Simulation summary

## Al11Mn4 [P-1]
r2SCAN meta-GGA results
B0: 92 GPa

## BiThTe [P4/nmm]
r2SCAN+rVV10 results
B0: 73 GPa

## GaCaGe [P63/mmc]
r2SCAN meta-GGA results
B0: 54 GPa

## ilmenite-type NbLiO3
r2SCAN meta-GGA results
B0: 91 GPa
experiment: NbLiO3 (R3c): bulk modulus = 112 GPa

## CuZr2Sb3 [P21/m]
r2SCAN+rVV10 results
B0: 92 GPa

## Lu3Sb5O12 [I-43m]
r2SCAN meta-GGA results
B0: 77 GPa

## In2Pd2Rh4C [I4/mmm]
r2SCAN meta-GGA results
B0: 199 GPa

## InSbO4 [P2/c]
r2SCAN meta-GGA results
B0: 179 GPa

## InCuTe2 [I-42d]
r2SCAN meta-GGA results
B0: 49 GPa
experiment: bulk modulus = 45.4 GPa

## jarosite-type NaV3S2O14H6
r2SCAN+U results
B0: 61 GPa

## HgSb2 [P-3m1]
r2SCAN+rVV10 results
B0: 34 GPa

## D03 CoFe3 [Fm-3m]
r2SCAN meta-GGA results
B0: 202 GPa

## orthorhombic Pb2Sb2O7 [Ima2]
r2SCAN meta-GGA results
B0: 127 GPa

## TiV2O7 [Pa-3]
DFT (PBEsol) results
B0: 73 GPa

## Bi2Sn2Mg [Cmc21]
r2SCAN+rVV10 results
B0: 35 GPa

## MnMgTe2 [I-42d]
r2SCAN meta-GGA results
B0: 39 GPa

## SrIr2GaSi [P4/nmm]
r2SCAN meta-GGA results
B0: 146 GPa

## B2 AuY
r2SCAN+rVV10 results
B0: 99 GPa

## Mo3Te3Br [R-3]
r2SCAN+rVV10 results
B0: 38 GPa

## VIn3O7 [Cmcm]
r2SCAN meta-GGA results
B0: 169 GPa

## SnBe2SiSb4 [I-4]
r2SCAN meta-GGA results
B0: 57 GPa

## BiO(PO4) [P212121]
r2SCAN meta-GGA results
B0: 50 GPa

## NbOsB [Pbam]
r2SCAN meta-GGA results
B0: 315 GPa

## LiAg3O4 [P-1]
r2SCAN meta-GGA results
B0: 73 GPa